Simulation summary

Measurements on ZnS0.2Se0.8 (P63mc) find a band gap of 2.84 eV (nanostructure, UV-vis absorption edge). SSe4Zn5 [I-4] was studied in HSE06 hybrid DFT, where its calculated least direct gap equals 2.53 eV and its calculated band gap with spin-orbit coupling equals 2.41 eV.

Within HSE06 hybrid DFT, Li2SnSe3 [Cc] is found to have a calculated least direct gap of 2.21 eV.

Experimentally, Sc2O3 (Ia-3) has a band gap of 5.7 eV and a density of 3.86 g/cm³ (calculated theoretical (pore-free) density). Within PBE0, Sc2O3 [R-3c] is found to have a calculated least direct gap of 6.95 eV and a density of 3.94 g/cm³.

Within HSE06 hybrid DFT, Ga4O7Sr [C2/c] is found to have a calculated least direct gap of 4.41 eV.

Measurements on ZnGeAs2 (I-42d) find a band gap of 1.15 eV (chalcopyrite, 300 K) and a density of 5.32 g/cm³ (chalcopyrite). chalcopyrite zinc germanium diarsenide was studied in HSE06 hybrid DFT, where its calculated least direct gap equals 0.98 eV, its density equals 5.25 g/cm³ and its energy above competing phases equals -55 meV/atom.

Within HSEsol, CuK2NbSe4 [Fddd] is found to have a calculated least direct gap of 2.70 eV, a calculated band gap with spin-orbit coupling of 2.50 eV, a density of 4.01 g/cm³ and an energy above competing phases of -6 meV/atom.

Experiment gives RuP4 (P-1) a band gap of 0.64 eV (h, triclinic, powder, 400 to 550 K, thermal gap, twice the resistivity activation energy, resistivity vs temperature). beta-ruthenium tetraphosphide [P-1] was studied in HSE06 hybrid DFT, where its calculated least direct gap equals 2.13 eV.

Within HSE06 hybrid DFT, Cd5OS4 [I-4m2] is found to have a calculated least direct gap of 1.72 eV, a density of 5.04 g/cm³ and an energy above competing phases of 40 meV/atom.

O5Sc2Zr [Pnma] was studied in HSE06 hybrid DFT, where its calculated least direct gap equals 4.40 eV.

CrFO [Pmmn] was studied in HSE06 hybrid DFT, where its calculated least direct gap equals 4.09 eV.

In experiments on Ge2O7Sr2Zn (P-421m), the band gap is 4.31 eV (powder, 295 K, diffuse reflectance). Within HSE06 hybrid DFT, melilite-type Ge2O7Sr2Zn is found to have a calculated least direct gap of 5.07 eV, a calculated band gap with spin-orbit coupling of 5.04 eV, a density of 4.63 g/cm³ and an energy above competing phases of -20 meV/atom.

Within HSE06 hybrid DFT, Ga2MgN4Sn [I-42m] is found to have a calculated least direct gap of 2.40 eV and a calculated band gap with spin-orbit coupling of 2.40 eV.

Within HSE06 hybrid DFT, Br2Dy2Ge [P-3m1] (remark: 4f levels left out) is found to have a calculated least direct gap of 0.88 eV and a calculated band gap with spin-orbit coupling of 0.37 eV.

Experimentally, Al2O3 (R-3c) has a band gap of 8.8 eV (α, direct) and a density of 3.98 g/cm³ (corundum). alpha-aluminum(III) oxide was studied in HSE06 hybrid DFT, where its calculated least direct gap equals 8.16 eV, its density equals 4.00 g/cm³ and its energy above competing phases equals -342 meV/atom.

When KClO4 (Pnma) is measured, the band gap is 6.0 eV (approximate value). KClO4 [Pnma] was studied in HSE06 hybrid DFT, where its calculated least direct gap equals 8.04 eV.

Within HSE06 hybrid DFT, I3TeTl [P1] is found to have a calculated least direct gap of 2.16 eV.